{"compound": "Nb3Si8W", "space_group": "#71", "method": "DFT-PBEsol", "remark": "doubtful: it includes the strain energy of another functional's geometry", "formation energy per atom [eV atom⁻¹]": -0.53}
{"compound": "Co4NbTi", "space_group": "#216", "system": "+1.5% isotropic strain within the (001) plane", "method": "DFT-r2SCAN", "magnetization M [μB/atom]": 0.91}
{"compound": "CCa2O6Si", "space_group": "#155", "method": "SevenNet-l3i5 (machine-learned potential)", "formation energy per atom [eV atom⁻¹]": -2.48}
{"compound": "InGaP2", "space_group": "P3m1", "method": "HSE06@PBE", "calculated direct band gap [eV]": 1.403, "expt.": "Ga0.5In0.5P (alloy, F-43m): band gap 1.9 eV (298 K, direct, random alloy (disordered Ga/In))"}
{"compound": "AlO3Sc", "space_group": "#155", "system": "R3 site ordering, fraction of unlike pairs = 43%", "method": "SevenNet-l3i5+D3(BJ) (machine-learned potential)", "mean atomic volume [Å³/atom]": 10.1, "expt.": "AlO3Sc (Pnma): volume 9.30 Å³/atom (293 K, diffraction)"}
{"compound": "GeN4Si2", "space_group": "#6", "system": "-2% isotropic strain within the (100) plane", "method": "DFT-PBEsol", "mean atomic volume [Å³/atom]": 10.8}
{"compound": "GaGeSbSe4", "space_group": "#119", "system": "under 6 GPa pressure", "method": "DFT (LDA)", "mean atomic volume [Å³/atom]": 21.1}
{"compound": "IK", "space_group": "#225", "method": "DFT-r2SCAN", "G_H [GPa]": 6.62, "VRH-averaged elastic modulus E [GPa]": 16.89, "elastic constant C11 [GPa]": 30.66, "elastic constant C12 [GPa]": 3.47, "elastic constant C44 [GPa]": 3.90, "expt.": "shear modulus 6.01 GPa (rock salt, single crystal, 298 K, Hill average of single-crystal constants, ultrasonic pulse), Young's modulus 14 GPa, C11 27.4 GPa (single crystal), C12 4.3 GPa (rocksalt), C44 3.7 GPa (cubic, single crystal, 298 K)"}
{"compound": "N8Pb3Si3", "space_group": "#6", "method": "DFT-PBEsol", "remark": "doubtful: it includes the strain energy of another functional's geometry", "formation energy per atom [eV atom⁻¹]": 0.09}
{"compound": "ScGaAlN3", "space_group": "I4mm", "system": "-2% biaxial strain in the (001) plane", "method": "MS2", "remark": "doubtful", "electron effective mass [m0]": 0.28}
{"compound": "MgO2Sn", "system": "2D form, both in-plane lattice constants changed by -2%", "method": "DFT (LDA)", "remark": "doubtful: it relaxed to a cell whose proportions differ from the given one's by over 8%", "calculated energy gap [eV]": 1.99}
{"compound": "Cr2MnNa2O7", "space_group": "#113", "method": "DFT-r2SCAN", "highest spin moment of any atom [Bohr magnetons]": 4.320}
{"compound": "ordered In0.6Ga0.4P", "space_group": "#160", "system": "uniaxially strained by +1.5% along [11-20]", "method": "DFT-PBEsol", "mean atomic volume [Å³/atom]": 23.4}
{"compound": "CN7Ti8", "space_group": "#65", "system": "+3% isotropic strain within the (001) plane", "method": "DFT-r2SCAN", "mean atomic volume [Å³/atom]": 10.1}
{"compound": "Se5Ta2", "space_group": "#65", "system": "under 0.5 GPa pressure", "method": "SevenNet-l3i5 (machine-learned potential)", "mean atomic volume [Å³/atom]": 28.3}
{"compound": "rutile GeO2", "method": "GW (G₀W₀@PBE)", "calculated energy gap [eV]": 3.63, "expt.": "band gap 4.68 eV (rutile, 10 K, optical absorption)"}
{"compound": "Si7Sn5", "space_group": "#156", "method": "DFT-PBEsol", "crystallographic density D_x [g/cc]": 4.265, "avg. NN distance r_NN [angstrom]": 2.484, "lattice parameter a [angstrom]": 4.154, "lattice constant c [angstrom]": 20.58, "Sn-site bond length averaged over the 4 nearest neighbours [angstrom]": 2.598}
{"compound": "HfLiSeTe", "space_group": "#160", "system": "under 8 GPa pressure", "method": "DFT-PBEsol", "mean atomic volume [Å³/atom]": 19.0}
{"compound": "YAlGaN3", "space_group": "P3m1", "system": "on the lattice of YScGaN3", "method": "DFT (LDA)", "calculated direct band gap [eV]": 1.610}
{"compound": "La2MgP2Te", "space_group": "#187", "method": "HSE06@PBE", "calculated direct band gap [eV]": 2.299}
{"compound": "CTa", "space_group": "#194", "system": "initial structure: wurtzite", "method": "DFT (LDA)", "calculated energy gap [eV]": 0.00}
{"compound": "AgAuSn8", "space_group": "#21", "system": "+0.75% isotropic strain within the (001) plane", "method": "SevenNet-l3i5 (machine-learned potential)", "mean atomic volume [Å³/atom]": 26.6}
{"compound": "NbO5V", "space_group": "#62", "system": "under biaxial strain of +3.6% in the (001) plane, other dimensions fixed", "method": "DFT-PBEsol", "strain energy per atom [meV atom⁻¹]": 33.74, "mean in-plane normal stress in the tension-positive convention [GPa]": 8.973}
{"compound": "Cl3Zr", "space_group": "#193", "system": "-0.8% isotropic strain within the (0001) plane", "method": "rev-vdW-DF2", "mean atomic volume [Å³/atom]": 26.1, "expt.": "unstrained Cl3Zr (C2/m): volume 40.84 Å³/atom (diffraction)"}
{"compound": "Ag3H4LiPt2", "space_group": "#5", "method": "PET-OMat-S (machine-learned potential)", "mean atomic volume [Å³/atom]": 11.8}
{"compound": "F2OSn2", "space_group": "#12", "system": "under biaxial strain of +1% in the (001) plane, other dimensions fixed", "method": "DFT (LDA)", "electron effective mass [m0]": 0.61}
{"compound": "PbSnSTe", "space_group": "Pmm2", "system": "+1% biaxial strain in the (001) plane, other dimensions held", "method": "DFT-PBE", "strain energy per atom [meV atom⁻¹]": 1.870, "mean in-plane normal stress in the tension-positive convention [GPa]": 0.909}
{"compound": "ordered Al0.5Ga0.5P0.5As0.25Sb0.25", "space_group": "#8", "system": "-1% isotropic strain within the (100) plane", "method": "HSE06@PBE", "calculated energy gap [eV]": 1.26}
{"compound": "BaHgSb2Sr", "space_group": "#156", "method": "PET-OMAD-S (machine-learned potential)", "elastic constant C44 [GPa]": 19.81}
{"compound": "ordered Ta0.5Nb0.5N", "space_group": "#156", "method": "DFT-r2SCAN", "mean atomic volume [Å³/atom]": 13.1}
{"compound": "Al2C4Nb3Ti3", "space_group": "#164", "system": "-1.5% isotropic strain within the (10-10) plane", "method": "DFT-PBE", "lattice constant c [angstrom]": 18.64, "crystallographic density D_x [g/cc]": 5.642, "avg. NN distance r_NN [angstrom]": 2.249, "shortest Nb–neighbor distance in the first coordination shell [angstrom]": 2.152, "maximum first-shell Nb–neighbour separation r_max [angstrom]": 2.232, "strain perpendicular to the (10-10) plane [%]": 0.770}
{"compound": "N2TaTi", "space_group": "#123", "system": "under biaxial strain of +3% in the (001) plane, other dimensions fixed", "method": "AM05", "density of states within about 0.2 eV of the Fermi energy [states/eV per atom]": 0.468, "strain energy per atom [meV atom⁻¹]": 41.64, "mean in-plane normal stress in the tension-positive convention [GPa]": 21.17}